| compound | space group | case | method | remark | result | expt. |
|---|---|---|---|---|---|---|
| LiMnB2O5 | P21/c | neutral oxygen vacancy defect | r2SCAN+U | - | net moment change per monovacancy (ΔM_vac) 0.00 μB | - |
| KBeAsO4 | I-4 | (100) surface | r2SCAN | - | surface formation energy 0.63 J/m^2 | - |
| Cu64O | Fm-3m | spin polarisation off | r2SCAN | - | density 9.11 g cm⁻³; cohesion energy 3.88 eV atom⁻¹; electronic density of states at the Fermi level N(E_F) 0.236 per eV per atom | - |
| NaAlTe2 | I4/mcm | - | r2SCAN | - | density 4.31 g cm⁻³; ΔE vs. competing phases 12 meV atom⁻¹; cohesion energy 3.13 eV atom⁻¹ | - |
| scandium selenite (Sc2(SeO3)3) | P63/m | - | r2SCAN | - | enthalpy of formation -1.94 eV atom⁻¹ | Sc2(SeO3)3 (amorphous): formation enthalpy = -660.91 kcal/mol (298 K, solution calorimetry) |
| In3AlO6 | R-3 | - | r2SCAN+rVV10 | - | density 6.61 g cm⁻³; ΔE vs. competing phases 24 meV atom⁻¹; cohesion energy 5.11 eV atom⁻¹ | - |
| TlCdBr3 | Pnma | - | r2SCAN | - | mean atomic volume 30.6 A^3/atom | volume = 29.86 Å³/atom (diffraction) |
| Ac4N7 | P-1 | - | r2SCAN | - | mean atomic volume 17.1 A^3/atom | - |
| barium trisulfide (BaS3) | P-421m | (101) face | the study of adsorption in HSE06 (starting from r2SCAN's structures) | - | E_ads(H) from HSE06 0.47 eV | - |
| Rh5B2 | C2/c | - | r2SCAN | - | density 10.91 g cm⁻³; ΔE vs. competing phases 36 meV atom⁻¹; cohesion energy 5.89 eV atom⁻¹; electronic density of states at the Fermi level N(E_F) 0.98 per eV per atom | - |
| Hf5Sn3(10-12) surface | P63/mcm | - | r2SCAN | - | surface formation energy 1.60 J/m^2 | - |
| ordered Mg0.5Cd0.5O | R-3m | - | r2SCAN | - | hole polaron level depth (ε_pol − E_VBM) 0.81 eV; self-trapped hole (STH) binding energy 0.25 eV | - |
| Ta5Ge3 | I4/mcm | (001) surface | r2SCAN | - | electron work function 3.91 eV | - |
| Sr3Sn2O7 | Cmcm | - | a search for surface states (r2SCAN) | the crystal distorts in a learned potential | calculated energy depth to which empty surface states extend into the bandgap 0.00 eV; calculated extent of occupied surface states into the band gap 0.16 eV; calculated total in-gap energy width of surface states 0.16 eV | - |
| SrZnBi2 | I4/mmm | (118) surface | PBEsol | - | surface formation energy 0.56 J/m^2 | - |
| V4C | I41/amd | sulfur in an interstitial position | r2SCAN | - | change in total magnetic moment of the cell on adding one S atom 0.00 μB | - |